Simulation summary

RbLaS2 [R-3m], +1% biaxial strain in the (0001) plane by DFT-PBE -> theoretical Eg 2.71 eV [expt.: RbLaS2 (R-3m): band gap = 3.84 eV (doped, band edge in photoluminescence excitation)]
Heusler LuCu2In [No. 225], at 15 GPa by DFT-r2SCAN -> theoretical Eg 0.00 eV
HfSiO4 [No. 187] by HSEsol -> theoretical Eg 6.38 eV [expt.: HfSiO4 (amorphous): band gap = 6.0 eV]
AgNiPBr [R3m] by DFT-PBEsol -> theoretical Eg 0.00 eV
Pb [Im-3m] by PBEsol+D3(BJ) -> theoretical Eg 0.00 eV [expt.: Pb (Fm-3m): band gap = 0 eV (a metal, no gap)]
W4Se7Te [P3m1], -3.6% biaxial strain in the (0001) plane by PBE+D3(BJ) -> theoretical Eg 0.61 eV
ZrNbCSi [No. 160], at the lattice parameters of TiNbCSi by DFT-PBE -> theoretical Eg 0.00 eV
MgCdS2 [No. 156], +4.5% strain along [11-20], no Poisson relaxation by DFT-r2SCAN -> theoretical Eg 2.24 eV
MgZn2O3 [Cm], Cm order with 44% unlike pairs by HSE06@PBE -> theoretical Eg 3.44 eV [expt.: MgZn2O3 (alloy, P63mc): band gap = 3.99 eV (film, optical transmission)]
IrCu2 [No. 164], ε_biax = -4.5% in the (0001) plane by DFT-PBEsol -> theoretical Eg 0.00 eV
Zn8S7Se [P3m1] by HSE06@PBE -> theoretical Eg 2.96 eV
Mg3F2Br4 [I4/mmm], +2.4% biaxial strain in the (001) plane, other dimensions held by HSE06@PBE -> theoretical Eg 4.42 eV
Cs4PbCl6 [No. 167], ε_biax = -1.6% in the (11-20) plane by HSEsol -> theoretical Eg 5.14 eV [expt.: unstrained Cs4PbCl6 (R-3c): optical gap = 4.37 eV (optical absorption)]
Y2Re2AlSb [No. 38] by RPBE -> theoretical Eg 0.00 eV
rutile TiO2 [P42/mnm], -1% biaxial strain in the (001) plane by DFT-PBEsol -> theoretical Eg 1.85 eV [expt.: unstrained TiO2 (rutile, P42/mnm): band gap = 3.1 eV (nominal reported gap)]
CdPbSSe [No. 25], at the lattice parameters of CdHgSSe by DFT (LDA) -> theoretical Eg 0.27 eV
AlBN2 [P3m1] by HSEsol -> theoretical Eg 2.98 eV
layered perovskite Sr2TiO4, at 8 GPa by DFT-HSE06 -> theoretical Eg 3.54 eV [expt.: Sr2TiO4 (I4/mmm) at ambient pressure: band gap = 3.52 eV (powder, 295 K, diffuse reflectance)]
vacancy-ordered double perovskite Rb2TiCl6 [No. 225] by GW (G0W0@PBE) -> theoretical Eg 4.80 eV
TiTaMo4 [Amm2], +2.4% uniaxial strain along [001] by DFT-PBE -> theoretical Eg 0.00 eV
W2TeO9 [No. 65] by PBE0@PBE -> theoretical Eg 2.87 eV
Sc2In3B3N8 [No. 6] by DFT-HSE06 -> theoretical Eg 1.95 eV
As2RuFeO6 [R3m] by DFT-PBEsol (remark: doubtful) -> theoretical Eg 0.00 eV
MnWO4 [P2/c], spins ferromagnetic by PBE+U -> theoretical Eg 1.54 eV
Zn4S3Se [No. 156] by DFT-HSE06 -> theoretical Eg 2.81 eV
GdN [No. 225] by r²SCAN+D3(BJ) -> theoretical Eg 0.00 eV [expt.: GdN (Fm-3m): band gap = 0.95 eV (film, 95 nm, optical absorption)]
GeSi2N4 [No. 9], ε_biax = -1% in the (001) plane by DFT-PBE -> theoretical Eg 3.33 eV
In2GaAlSb4 [No. 115], +3% [001] uniaxial strain by PBE0 -> theoretical Eg 1.20 eV
GdPtBi [No. 216] by DFT-r2SCAN -> theoretical Eg 0.00 eV
CoNi3Si8 [Pmmm], +3.38% shear strain between [001] and [100] by DFT-r2SCAN -> theoretical Eg 0.00 eV
Ba2LaNbO6 [No. 225] by HSE06@PBE -> theoretical Eg 4.87 eV
PbSi3C4 [No. 215] by DFT-PBEsol -> theoretical Eg 2.00 eV